| Formula | Space group | Case | Method | Remark | Result | observed |
|---|---|---|---|---|---|---|
| Hf2PaO2N3 | Cmcm, no. 63 | - | hybrid DFT (HSE06) | - | magnetic moment 0.00 μB/atom | - |
| ZnCaSiO4 | Pnma, no. 62 | - | r2SCAN+U, scaled to measurement | - | energy of Mn²⁺'s emission from r2SCAN+U 1.91 eV | - |
| Mo4Bi3O16 | Cc, no. 9 | - | DFT (r2SCAN) | the magnetic order is undecided | magnetic moment 0.04 μB/atom | - |
| CdY2Se4 | Imma, no. 74 | - | r2SCAN+rVV10 | - | shear modulus 28 GPa; Young's modulus 71 GPa | - |
| Be2MgSe3 | Imm2, no. 44 | - | r2SCAN+rVV10 | - | shear modulus 36 GPa; Young's modulus 91 GPa | - |
| CuScTi2S6 | P312 | - | DFT (r2SCAN) | - | bulk modulus 64 GPa | - |
| CdNb2Ti4B10O2 | P-6m2, no. 187 | - | DFT (r2SCAN) | - | density 5.56 g/cm³; energy above competing phases 66 meV/atom; cohesive energy 6.52 eV/atom; states at Fermi level 0.23 per eV per atom | - |
| CoMnO2 | I-42d | - | r2SCAN+U | - | free energy of adsorbed OH 0.56 eV | - |
| AuAgRh2Ti3 | Cmmm, no. 65 | - | DFT (r2SCAN) | the magnetic order is undecided | magnetic moment 0.23 μB/atom | - |
| Co5Al4Si | P4/mmm | (001) surface | DFT (r2SCAN) | - | surface energy 2.56 J/m2 | - |
| Os2B3 | P63/mmc, no. 194 | hydrogen at an interstitial site (H_i) | DFT (r2SCAN) | - | binding energy of one added H atom -1.90 eV | - |
| Mo2TaTi | Fm-3m, no. 225 | - | DFT (r2SCAN) | - | volume 16.2 Å³/atom | - |
| Fe2GeSi | P4/mmm | - | DFT (r2SCAN) | - | density 8.08 g/cm³; energy above competing phases 231 meV/atom; cohesive energy 4.42 eV/atom; states at Fermi level 0.11 per eV per atom | - |
| CsSc2Hf2N5 | R-3m | - | DFT (r2SCAN) | - | volume 13.7 Å³/atom | - |
| VO2 | C2/c, no. 15 | - | r2SCAN+U | the magnetic order is undecided | largest atomic moment 1.50 μB; magnetisation 0.33 T; lead of parallel spins over the best other order 1 meV per magnetic atom | - |
| Mo5MnY18O36 | P1, no. 1 | - | r2SCAN+U | - | calculated band gap 1.47 eV | - |
| Nb12HfSe25 | Pm, no. 6 | - | r2SCAN+rVV10 | - | formation energy -1.00 eV/atom | - |
| Li2O | Fm-3m | gap: HSE06, wavelength: 589, thickness: 500 | DFT (r2SCAN) | - | calculated Kane energy of the transition across the least direct gap 7.04 eV | - |
| ordered Sr0.5Ca0.5Er3Ir7Si7 | Pmm2, no. 25 | - | DFT (r2SCAN) | - | elongation of the equilibrium shape 1.02; flatness of the equilibrium shape 1.43; share of the equilibrium shape on its main form of face 39 %; mean surface energy of the equilibrium shape 1.77 J/m²; formation energy of a 5 nm particle -0.843 eV per atom; sphericity of the equilibrium shape 0.89 | - |
| BaSiBO4F | Cc, no. 9 | - | DFT (r2SCAN) | - | volume 12.2 Å³/atom | - |
| Y2SrO4 | R3m, no. 160 | - | HSEsol | - | volume 16.2 Å³/atom | Y2SrO4 (Pnma): volume 14.58 Å³/atom (diffraction) |
| Sr24Si7O40Se | P2, no. 3 | - | DFT (r2SCAN) | - | volume 14.7 Å³/atom | - |
| Bi8Ti16O43 | P1 | (100) surface | DFT (r2SCAN) | - | surface energy 0.75 J/m2 | - |
| AlHg2Ti4N2 | R3m, no. 160 | - | DFT (r2SCAN) | - | magnetic moment 0.00 μB/atom | - |
| NaMg3SbO6 | C2 | - | DFT (r2SCAN) | - | density 4.35 g/cm³; cohesive energy 4.69 eV/atom | - |
| Na3AsO3S | R3c, no. 161 | (11-20)-oriented surface | band alignment in G0W0 (on r2SCAN's bands) | - | ionisation energy by G0W0 at the most stable face 6.82 eV; electron affinity by G0W0 0.56 eV | - |
| rock-salt ScP | Fm-3m, no. 225 | - | DFT (r2SCAN) | - | density 3.35 g/cm³; energy above competing phases -268 meV/atom; cohesive energy 5.40 eV/atom; states at Fermi level 0.10 per eV per atom | density 3.28 g/cm³ (X-ray), cohesive energy 1062 kJ/mol (heats of formation) |
| CsZr22Si16Te4 | Cmmm | - | DFT (r2SCAN) | - | volume 21.1 Å³/atom | - |
| beta-NaFeO2-type GaLiSe2 | - | - | hybrid DFT (HSE06) | - | calculated least direct gap 3.20 eV; calculated band gap with spin-orbit coupling 3.09 eV | band gap 3.65 eV (single crystal, 298 K), band gap 3.13 eV (295 K, optical transmittance) |
| K2Zn(N3)N | P2/m | - | r2SCAN+rVV10 | - | magnetic moment 0.00 μB/atom | - |
| Ta3Ru2HfO12 | Cmm2, no. 35 | - | DFT (r2SCAN) | - | formation energy -2.60 eV/atom | - |
| Al2CuNdLa2O9 | P2/c, no. 13 | - | DFT (r2SCAN) | - | density 6.87 g/cm³; energy above competing phases 8 meV/atom | - |